Calculated properties

gray As (R-3m)
functional: PET-OMat-S+D3(BJ) (machine-learned potential)
remark: without LO-TO splitting
ω_max(Γ): 249 cm⁻¹
lab value: highest zone-centre phonon 256 cm⁻¹ (at room temperature, by Raman spectroscopy, on a single crystal)

monoclinic silver potassium indium oxide AgKIn₂O₂ (Cm)
functional: MACE-MPA-0 (machine-learned potential)
remark: without LO-TO splitting
ω_max(Γ): 389 cm⁻¹

LaScAg2Cd2Sb4 (P3m1)
functional: PET-OMAD-S (machine-learned potential)
remark: without LO-TO splitting
ω_max(Γ): 179 cm⁻¹

C5H6O2 (P21/c), at 4.5 GPa
functional: HSE06+D3(BJ)
remark: without LO-TO splitting
ω_max(Γ): 3289 cm⁻¹